Calculated properties

DFT-PBEsol run on Ta2W4Mo [Cm] finished: compression modulus = 284 GPa
PET-MAD-S 1.6 (machine-learned potential) run on Cd2Hg3STe4 [Cm] finished: compression modulus = 40 GPa
DFT-PBEsol run on LaIr2GeSi [I4mm] finished: compression modulus = 155 GPa
MACE-MPA-0 (machine-learned potential) run on Al₂Cu₂PtRu₃ [Fmmm] finished: compression modulus = 212 GPa
DFT-PBEsol run on Ga₃NbTi₄ [I4/mmm] finished: compression modulus = 136 GPa
DFT (r2SCAN) run on La4AlGa3O12 [P-1] (remark: doubtful: this method may have relaxed the cell to another structure than the given one) finished: compression modulus = 190 GPa
hybrid DFT (HSE06) run on VMoGe4 [Cmme] finished: compression modulus = 172 GPa
Stillinger-Weber (force field) run on Cd₂S₄SeZn₃ [P1] finished: compression modulus = 72 GPa
PET-MAD-S 1.6 (machine-learned potential) run on Ba₄Ca₅Se₃Te₆ [C2] finished: compression modulus = 38 GPa
PET-OMAD-S+D3(BJ) (machine-learned potential) run on Ga₂Te₅ [C2/m] finished: compression modulus = 34 GPa
PET-MAD-S 1.6 (machine-learned potential) run on Ti2PtSi2 [P4/mbm] finished: compression modulus = 155 GPa
MACE-MPA-0 (machine-learned potential) run on O₄SrTe [P2/c] finished: compression modulus = 85 GPa
PET-OMat-S (machine-learned potential) run on TiRh2Fe [C2/m] finished: compression modulus = 165 GPa
EAM (force field) run on Au₂Cu₃Ni₄ [C2/m] finished: compression modulus = 114 GPa
DFT-PBEsol run on PbSeSn₄Te₄ [I4/mmm] finished: compression modulus = 48 GPa
PET-OMat-S (machine-learned potential) run on HfZr3Zn2In5 [Pm] finished: compression modulus = 87 GPa
DFT-PBEsol run on Cu₃S₅Sc₃Se [P31m] finished: compression modulus = 93 GPa
SevenNet-l3i5 (machine-learned potential) run on α-IrLi₂O₃ finished: compression modulus = 103 GPa [experiment: bulk modulus = 106 GPa (single crystal, synchrotron single-crystal XRD to 3.8 GPa)]
DFT (r2SCAN) run on Ni₅Pt₃ [P4/mmm] finished: compression modulus = 228 GPa
DFT (r2SCAN) run on AgCa₂InSe₄ [I4̄2m] finished: compression modulus = 40 GPa
CHGNet 0.3.0 (machine-learned potential) run on CoF₆Os [R3̄] finished: compression modulus = 28 GPa
hybrid DFT (HSE06) run on Ni₉SbSi₂ [P4/mmm] finished: compression modulus = 216 GPa
DFT (r2SCAN) run on AlAuCuInTe₄ [I4̄] finished: compression modulus = 52 GPa
PET-MAD-S 1.6 (machine-learned potential) run on STe₃Zn₄ [I4̄2m] finished: compression modulus = 52 GPa
PET-MAD-S 1.6 (machine-learned potential) run on AlMg₂NaSe₄ [I4̄2m] finished: compression modulus = 42 GPa
MACE-MPA-0 (machine-learned potential) run on Ni3Pt5Si8Ge8 [I4/mmm] finished: compression modulus = 135 GPa
DFT-PBEsol run on RhV₂W [P4/mmm] finished: compression modulus = 254 GPa
DFT (r2SCAN) run on Al₃Ga₃Mn₂ [C222] (remark: doubtful: two programs disagree under PBEsol) finished: compression modulus = 72 GPa
DFT-PBEsol run on BeAg2SiSe4 [I-4] finished: compression modulus = 66 GPa
SevenNet-0 (machine-learned potential) run on Co₂P₂Y [P4/nmm] finished: compression modulus = 162 GPa
PET-OMat-S (machine-learned potential) run on AlCaGePt₂ [P4/nmm] finished: compression modulus = 105 GPa
DFT-PBEsol run on MgRh₃Y₂ [P3̄m1] finished: compression modulus = 121 GPa